indium(II) selenide (InSe), nanosheet, ε_biax = +0.5% in plane by HSE06 -> ionization potential (IP) 6.4 eV
Li5TaO5 (C2/m), uniaxial [100] strain of -1.6% by optB88-vdW -> E(ε) − E(0) 1.183 meV/atom, σ_uniaxial (tensile > 0) -2.394 GPa
In2GaAl2P5 (Cm) by PET-OMAD-S (machine-learned potential) -> G_H 36.53 GPa, E_VRH 94.18 GPa
rock-salt TiC (Fm-3m), at 3 GPa by GFN1-xTB (tight binding) -> average volume per atom 10 Å³/atom [lab value: TiC (Fm-3m) at ambient pressure: volume 10.13 Å³/atom (diffraction)]